{"compound": "MnFeNi", "space_group": "I4mm", "system": "+0.75% biaxial strain in the (001) plane", "method": "DFT (PBEsol)", "unit-cell edge length a [angstrom]": 2.450, "c [angstrom]": 10.26, "density ρ [g/cm^3]": 9.137, "avg. NN distance r_NN [angstrom]": 2.380, "minimum distance from Ni to its nearest neighbors [angstrom]": 2.450, "maximum first-shell Ni–neighbour separation r_max [angstrom]": 2.483}
{"compound": "chalcopyrite CuGaSe2", "space_group": "I-42d", "system": "-0.5% uniaxial strain along [110]", "experiment": "unstrained CuGaSe2 (I-42d): a = 5.61 Å (298 K); unstrained CuGaSe2 (chalcopyrite, I-42d): density = 5.56 g/cm³", "method": "DFT (PBEsol)", "unit-cell edge length a [angstrom]": 5.556, "c [angstrom]": 11.11, "density ρ [g/cm^3]": 5.642, "avg. NN distance r_NN [angstrom]": 2.391, "minimum distance from Ga to its nearest neighbors [angstrom]": 2.431, "maximum first-shell Ga–neighbour separation r_max [angstrom]": 2.434}
{"compound": "SnTiS2Se2", "space_group": "Cm, No. 8", "system": "uniaxially strained by -2.4% along [100]", "method": "DFT (PBE)", "unit-cell edge length a [angstrom]": 12.41, "lattice parameter b [angstrom]": 7.727, "c [angstrom]": 7.129, "density ρ [g/cm^3]": 4.481, "avg. NN distance r_NN [angstrom]": 2.486, "minimum distance from S to its nearest neighbors [angstrom]": 2.325}
{"compound": "CuRb3O2", "space_group": "R-3c, No. 167", "method": "DFT (PBE)", "unit-cell edge length a [angstrom]": 8.228, "c [angstrom]": 15.06, "density ρ [g/cm^3]": 3.972, "avg. NN distance r_NN [angstrom]": 2.367, "minimum distance from Cu to its nearest neighbors [angstrom]": 1.820, "maximum first-shell Cu–neighbour separation r_max [angstrom]": 1.820}
{"compound": "ferroelectric orthorhombic zirconia", "system": "+3% biaxial strain parallel to (100)", "experiment": "ZrO2 (Pca21): a = 5.26, b = 5.068, c = 5.077 Å (diffraction, on the paper's own axes); unstrained ZrO2 (α, monoclinic, P21/c): density = 5.68 g/cm³ (293 K)", "method": "DFT (PBE)", "unit-cell edge length a [angstrom]": 5.219, "lattice parameter b [angstrom]": 5.255, "c [angstrom]": 5.284, "density ρ [g/cm^3]": 5.648, "avg. NN distance r_NN [angstrom]": 2.110, "minimum distance from O to its nearest neighbors [angstrom]": 2.082}
{"compound": "HfSiSe", "space_group": "P4/nmm", "experiment": "a = 3.63, c = 8.32 Å (diffraction), density = 8.65 g/cm³ (tetragonal, X-ray density)", "method": "PBE+D3(BJ)", "unit-cell edge length a [angstrom]": 3.575, "c [angstrom]": 8.264, "density ρ [g/cm^3]": 8.976, "avg. NN distance r_NN [angstrom]": 2.661}
{"compound": "AlYSe3", "space_group": "R32, No. 155", "system": "-2% biaxial strain parallel to (0001)", "method": "DFT (PBEsol)", "unit-cell edge length a [angstrom]": 6.656, "c [angstrom]": 18.54, "density ρ [g/cm^3]": 4.941, "avg. NN distance r_NN [angstrom]": 2.608, "minimum distance from Al to its nearest neighbors [angstrom]": 2.564, "maximum first-shell Al–neighbour separation r_max [angstrom]": 2.601}
{"compound": "Sr2Li2CTe", "space_group": "Pmn2_1, No. 31", "system": "uniaxially strained by +1.6% along [100]", "method": "DFT (PBEsol)", "unit-cell edge length a [angstrom]": 4.175, "lattice parameter b [angstrom]": 7.501, "c [angstrom]": 8.369, "density ρ [g/cm^3]": 4.165, "avg. NN distance r_NN [angstrom]": 2.531, "minimum distance from Te to its nearest neighbors [angstrom]": 2.787}
{"compound": "ZrGe3O8", "space_group": "C222, No. 21", "system": "-2% biaxial strain parallel to (100)", "method": "DFT (PBEsol)", "unit-cell edge length a [angstrom]": 5.456, "lattice parameter b [angstrom]": 9.401, "c [angstrom]": 5.254, "density ρ [g/cm^3]": 5.386, "avg. NN distance r_NN [angstrom]": 1.903, "minimum distance from Zr to its nearest neighbors [angstrom]": 2.033}
{"compound": "CoCl2 (cobalt chloride)", "system": "sheet", "method": "DFT (PBEsol)", "unit-cell edge length a [angstrom]": 3.423, "avg. NN distance r_NN [angstrom]": 2.384, "thickness d from the bottommost to the topmost atom [angstrom]": 2.668, "minimum distance from Co to its nearest neighbors [angstrom]": 2.384, "maximum first-shell Co–neighbour separation r_max [angstrom]": 2.384}
{"compound": "Ni6BSi2", "space_group": "P-62m, No. 189", "experiment": "a = 6.105, c = 2.875 Å (Fe2P type (C22))", "method": "DFT (PBE)", "unit-cell edge length a [angstrom]": 6.134, "c [angstrom]": 2.855, "density ρ [g/cm^3]": 7.481, "avg. NN distance r_NN [angstrom]": 2.237, "minimum distance from Ni to its nearest neighbors [angstrom]": 2.071, "maximum first-shell Ni–neighbour separation r_max [angstrom]": 2.855}
{"compound": "Ge3C5", "space_group": "Cm, No. 8", "method": "rev-vdW-DF2", "unit-cell edge length a [angstrom]": 12.20, "lattice parameter b [angstrom]": 3.119, "c [angstrom]": 5.377, "density ρ [g/cm^3]": 4.525, "avg. NN distance r_NN [angstrom]": 1.619, "lattice angle β of the conventional cell [deg]": 94.42}
{"compound": "TiSiC2", "space_group": "R3m, No. 160", "system": "uniaxially strained by -2% along [0001]", "method": "DFT (PBE)", "unit-cell edge length a [angstrom]": 3.206, "c [angstrom]": 15.79, "density ρ [g/cm^3]": 3.543, "avg. NN distance r_NN [angstrom]": 1.928, "minimum distance from Si to its nearest neighbors [angstrom]": 1.888, "maximum first-shell Si–neighbour separation r_max [angstrom]": 1.935}
{"compound": "HfTa2TiO8", "space_group": "Pm", "system": "at 8 GPa", "method": "r2SCAN meta-GGA", "unit-cell edge length a [angstrom]": 4.740, "lattice parameter b [angstrom]": 3.033, "c [angstrom]": 9.475, "density ρ [g/cm^3]": 8.730, "avg. NN distance r_NN [angstrom]": 1.977}
{"compound": "CdAl2S4 (cadmium thioaluminate)", "space_group": "I-4, No. 82", "experiment": "a = 5.564, c = 10.32 Å (defect chalcopyrite, 298 K), density = 3.06 g/cm³ (thiogallate)", "method": "DFT-LDA", "unit-cell edge length a [angstrom]": 5.448, "c [angstrom]": 10.09, "density ρ [g/cm^3]": 3.266, "avg. NN distance r_NN [angstrom]": 2.286}
{"compound": "Ga3PAs2", "space_group": "P3m1", "system": "-1% uniaxial strain along [1-100]", "method": "DFT (PBEsol)", "unit-cell edge length a [angstrom]": 3.909, "c [angstrom]": 19.50, "density ρ [g/cm^3]": 4.986, "avg. NN distance r_NN [angstrom]": 2.394, "minimum distance from Ga to its nearest neighbors [angstrom]": 2.365, "maximum first-shell Ga–neighbour separation r_max [angstrom]": 2.458}